Computed values

B-tantalum pentoxide [C2/c, no. 15]
functional: r2SCAN+U
volume: 12.0 Å³/atom
expt.: Ta2O5 (Pmmm): volume 12.73 Å³/atom (diffraction)

Nb3Rh3Cs2Te12 [P1, no. 1]
functional: r2SCAN+rVV10
formation energy: -0.64 eV/atom

Al2CaSe4 [Cccm, no. 66]
functional: HSEsol
volume: 24.4 Å³/atom

KMnF3 [Cmcm]
functional: a learned potential, on a structure that the potential relaxed and DFT didn't
volume by a learned potential, on a structure that it relaxed and DFT didn't: 14.21 Å³ per atom
formation energy by a learned potential, on a structure that it relaxed and DFT didn't: -3.015 eV per atom
energy above rivals by a learned potential, on a structure that it relaxed and DFT didn't: 42 meV per atom
expt.: KMnF3 (Pm-3m): volume 14.68 Å³/atom (240 K, diffraction)